Calculations on a (111) slab of C49 titanium disilicide with r2SCAN+rVV10 yield a work function Φ of 4.37 eV. Experiment gives TiSi2 (Fddd) a work function of 4.53 eV (photoemission in ultrahigh vacuum).
With DFT-r2SCAN, we obtain for the (100) surface of Pb16Tm7ScSb8O48 (C2) a specific surface energy of 0.83 J m⁻².